Simulation summary

Crystal, Symmetry, Case, Method, Remark, Result, lab value
HgZnSiSe2S2, P-4, under biaxial strain of -1.5% in the (110) plane, PBE+D3(BJ), -, direction-averaged hole mass mh (harmonic mean) 0.565 m₀, -
vanadium(IV) oxide(R), -, [001] axis strained uniaxially by -2%, DFT (LDA), doubtful, atomic volume 9 A^3/atom, unstrained VO2 (P42/mnm): volume = 9.77 Å³/atom (diffraction)
In2F, P-3m1, -, LDA (VWN), -, DOS near EF (about ±0.2 eV) 0.263 states/eV per atom; average Fermi velocity 10.72 10⁵ m/s, -
MgGeN2, R3m, -1% biaxial strain in the (0001) plane, LAK, -, atomic volume 12 A^3/atom, -